Computed values

compound	symmetry	theory	cell volume per atom [Å³ per atom]	experimental value
PdCo$_2$Zr$_3$	P4/mmm, No. 123	r2SCAN	17	-
InCdTi$_4$C$_2$	P$\bar{6}$m2, No. 187	PBEsol	15	-
TaCu$_2$RbS$_4$	Pma2, No. 28	r2SCAN	27	-
MgLuF$_5$	Pmma, No. 51	r2SCAN	14	-
SrCdSn2O6	R3, rhombohedral	r2SCAN	13	-
InCdMgLi	F$\bar{4}$3m, No. 216	r2SCAN	20	-
CsSrF3	Pm-3m	r2SCAN	22	-
K2Mo2O7	P-1	r2SCAN	16	volume 15.79 Å³/atom (diffraction)
PdNa$_2$H$_4$	I4/mmm, No. 139	r²SCAN+rVV10	13	-
ScCsO$_2$	I$\bar{4}$2d, No. 122	r2SCAN	21	-
double perovskite Ca$_2$NaIO$_6$	-	r2SCAN	13	-
NbCr$_2$N$_3$	P$\bar{6}$m2, No. 187	r2SCAN	10	-
Pt$_3$Pd$_3$Ti$_2$	P6$_3$/mmc, No. 194	PBEsol	15	-
lithium carbodiimide (Li$_2$CN$_2$)	I4/mmm, No. 139	r2SCAN	9	-
LiBi(CO3)2	Pmc21	r2SCAN	12	-
CsMgSb	P4/nmm	r²SCAN+rVV10	36	-
RhRuCaP$_2$	P4/nmm, No. 129	r2SCAN	16	-
RhInAg$_2$F$_8$	Cm, No. 8	r²SCAN+rVV10	14	-
Si2O3Te	Ima2	r2SCAN	21	-
TeF$_5$	P1, No. 1	r²SCAN+D4	16	-
RuMg$_2$Lu$_2$	I4/mmm, No. 139	r2SCAN	23	-
sodium yttrium fluoride (NaYF$_4$)	P3, No. 143	r²SCAN+rVV10	12	-
AlHS2	Pna21	r2SCAN	19	-
Mo$_2$PoSe$_4$	P$\bar{3}$m1, No. 164	r²SCAN+rVV10	23	-
Al$_5$Cu$_3$	F$\bar{4}$3m, No. 216	r2SCAN	16	-
LuRbF$_4$	P4/mbm, No. 127	r2SCAN	19	-
GaPbCl$_3$	R3c, No. 161	optB86b-vdW	28	-
CeCo2B2C	I4/mmm	r2SCAN	11	-
In$_2$MgTe$_3$	I4/mmm, No. 139	r²SCAN+rVV10	29	-
GaCu$_3$S$_4$	I$\bar{4}$2m, No. 121	r2SCAN	18	-
Cd$_4$RbAs$_3$	R$\bar{3}$m, No. 166	r²SCAN+rVV10	27	volume 26.70 Å³/atom (200 K, diffraction)
MoReO2Br4	Cm	optB86b-vdW	21	-